We ran HSE06 on tetragonal KLiCrO4 (I-4) ((001) in-plane biaxial strain of +2%) and found that its volume is 18 Å³ per atom. Measurements on unstrained KLiCrO4 (Pna21) find a volume of 15.01 Å³/atom (diffraction).